Simulation summary

r2SCAN+rVV10 run on MnV2O4 in Fd-3m (remark: not the ground state) finished: atomic volume = 10.8 A^3/atom [measured: volume 11.04 Å³/atom (diffraction)]
rVV10 run on Pb2Sc2STe4 in R3m finished: wavenumber of the lowest-lying optical phonon at the Brillouin zone centre (negative if imaginary) = 19.49 cm⁻¹
DFT-HSE06 run on monoclinic SnGe5SiC in Pm (remark: doubtful: it includes the strain energy of another functional's geometry) finished: enthalpy of formation = 0.28 eV/atom
DFT (LDA) run on cubic ScTiRe4 in F-43m finished: electronic density of states near the Fermi level (within about 0.4 eV) = 0.943 states/eV per atom
DFT-PBEsol run on orthorhombic PtBiTe in Pmn21 finished: ΘD (elastic) = 178.9 K
rSCAN run on tetragonal CsAcF4 in P4/mmm (remark: doubtful) finished: harmonic mean of the directional hole effective masses = 3.123 mₑ
DFT-PBEsol run on tetragonal CaAuPtGe2 in I-4m2 (remark: without LO-TO splitting) finished: highest phonon wavenumber at q = 0 (without LO–TO splitting) = 249 cm⁻¹
DFT-HSE06 run on Si3C2Ge in I-4m2, -3% biaxial strain in the (100) plane finished: electronic density of states near the Fermi level (within about 0.2 eV) = 0.133 states/eV per atom, energy relative to the unstrained structure = 16.66 meV/atom, average in-plane stress (tensile positive) = -8.442 GPa
B3LYP run on hexagonal NiCN2 in P-6m2 finished: magnetization M = 0.00 μB/atom
DFT-HSE06 run on cubic MgCaAuAg in F-43m finished: bulk modulus K = 54 GPa
HISS run on TiTaMo3 in Fmm2 finished: calculated band gap = 0.00 eV
optB88-vdW run on tetragonal Ta2WRu2 in I4mm finished: electronic density of states near the Fermi level (within about 0.2 eV) = 1.397 states/eV per atom
vdW-DF-cx run on TiNiCuAl in F-43m, at 8 GPa (remark: without LO-TO splitting) finished: highest phonon wavenumber at q = 0 (without LO–TO splitting) = 334 cm⁻¹
PET-MAD-S 1.6+D3(BJ) (machine-learned potential) run on tetragonal AgGa3As2Se2 in P-4m2, -1.2% biaxial strain parallel to (110) finished: energy relative to the unstrained structure = 1.777 meV/atom, average in-plane stress (tensile positive) = -1.017 GPa
PET-OMat-S+D3(BJ) (machine-learned potential) run on tetragonal Mg3Se2Te in I-4m2 finished: Hill-averaged shear modulus GH = 12.95 GPa, Young's modulus E in the Hill approximation = 35.43 GPa, second-order elastic constant C11 = 67.76 GPa, second-order elastic constant C12 = 28.15 GPa, second-order elastic constant C13 = 39.70 GPa, second-order elastic constant C33 = 52.11 GPa
DFT-HSE06 run on rhombohedral MoS2 in R-3m, in the HfS2 lattice finished: electronic density of states near the Fermi level (within about 0.2 eV) = 0.577 states/eV per atom, spin polarisation in the vicinity of the Fermi level = 100 %, largest atomic spin magnetic moment = 1.848 μ_B